DFT results

Co2PtNiCu4 [P3m1]; GGA-PBEsol (remark: without LO-TO splitting); highest-frequency Γ mode without LO–TO splitting: 282 1/cm
Na2LiIrCl6 [R3], neutral Cu interstitial, 40-atom cell; r²SCAN; maximum atomic displacement in the host lattice: 2.895 angstrom
Ti4Au4Al3In [Imm2]; GGA-PBEsol; B_0: 140 GPa
CuC4N2H4Cl2, neutral C-on-N antisite in a sheet, 26-atom cell; r²SCAN+rVV10; electron affinity: 4.88 eV
Mg2CdN2 (110) surface [I4/mmm], 8.8 Å thick film; r²SCAN+rVV10; electron affinity: 3.60 eV
Ag2GeS3 (010) surface [Cc], 6.0 Å thick film; r²SCAN+D3(BJ)-ATM; valence band maximum below the vacuum level: 6.00 eV
Ti4Au4AlTl3 [P-43m]; HISS; effective mass of electrons: 0.67 m0
IrSn2 [Fm-3m]; r²SCAN; density of states N(E) averaged over approximately E_F ± 0.4 eV: 0.409 states/eV per atom
rock-salt CdS [Fm-3m]; SCAN+rVV10; average volume per atom: 20.0 Å^3/atom; vs lab value: CdS (F-43m): volume 24.81 Å³/atom (diffraction)
Mg2Pd (100) surface [I4/mcm], 6.3 Å thick film; r²SCAN; density of states N(E) averaged over approximately E_F ± 0.2 eV: 0.422 states/eV per atom
CrRu3 [Pmmn]; GGA-PBEsol; average volume per atom: 12.9 Å^3/atom
HfAuAl [P-6m2], neutral Al vacancy, 36-atom cell, from the pure elements; MACE-MPA-0 (machine-learned potential); E_f: 1.97 eV
Sr3Pd2Ge4 [C2/m]; MACE-MPA-0 (machine-learned potential) (remark: without LO-TO splitting); highest-frequency Γ mode without LO–TO splitting: 200 1/cm
Fe2RhPd [P4/mmm], In-for-Pd substitution (In_Pd), 1 of 8 replaced; HSE; density of states N(E) averaged over approximately E_F ± 0.4 eV: 0.353 states/eV per atom; total magnetic moment per cell: 0.001 μB; maximum spin magnetic moment on a single atom: 3.589 μB
V2MoPd [P4/mmm]; r²SCAN; average volume per atom: 14.3 Å^3/atom
In2Ti2O7 [C2/m], H-for-O substitution (H_O) (2-fold site), 1 of 21 replaced; SevenNet-0+D3(BJ) (machine-learned potential); substitution energy: 3.96 eV